According to PBEsol, CaMn$_2$SnO$_6$ (R3) has a largest atomic spin magnetic moment of 3.759 μ_B. According to PBEsol, AgFeS$_2$O$_8$ (C2/m) (remark: not the ground state) has a largest atomic spin magnetic moment of 3.890 μ_B. At the GAM level, the (010) face of Rb$_2$P$_2$MnS$_6$ (P2$_1$/c) (slab thickness = 18.3 Å) shows a largest atomic spin magnetic moment of 4.479 μ_B. According to PBEsol, the (110) face of MnGa$_2$O$_4$ (C2/m) (slab thickness = 14.3 Å) (remark: not the ground state) has a largest atomic spin magnetic moment of 4.245 μ_B. Experimentally, UPTe (I4/mmm) has an ordered moment of 1.44 μB (for U, at liquid helium temperature, by neutron diffraction). According to HSEsol, UPTe (I4/mmm) has a largest atomic spin magnetic moment of 1.933 μ_B. When Bi2Fe4O9 (Pbam) is measured, the ordered moment is 3.52 μB (single crystal, for Fe, 15 K, single-crystal neutron diffraction). According to r2SCAN, mullite-type Bi$_2$Fe$_4$O$_9$ (remark: not the ground state) has a largest atomic spin magnetic moment of 4.079 μ_B. At the HSE06 level, ZnMoF6 (R-3) shows a largest atomic spin magnetic moment of 1.302 μ_B. At the WC level, a neutral Ga-on-P antisite (next to 4 Ga) in InGa2Al3P6 (P3m1) (48-atom cell) shows a largest atomic spin magnetic moment of 0.000 μ_B.